Formula	Symmetry	Method	Remark	Conduction-band effective mass [m_e]	experiment
ordered Cd0.5Zn0.5Se	P-3m1	r2SCAN+rVV10	doubtful: the result may have an error that comes from the set-up or the analysis	0.18	-
Pb3VPO8	R3m	LDA	-	1.10	-
Cu2InAlO4	P-3m1	LDA	-	0.53	-
γ-copper(I) chloride	-	LDA	-	0.17	electron mass 0.5 m_e (quoted handbook value)